Cu<sub>5</sub>CsSe<sub>3</sub> [No. 51]
functional: hybrid DFT (HSE06)
theoretical minimum vertical band gap: 1.081 eV
measured: band gap = 1.4 eV (optical absorption)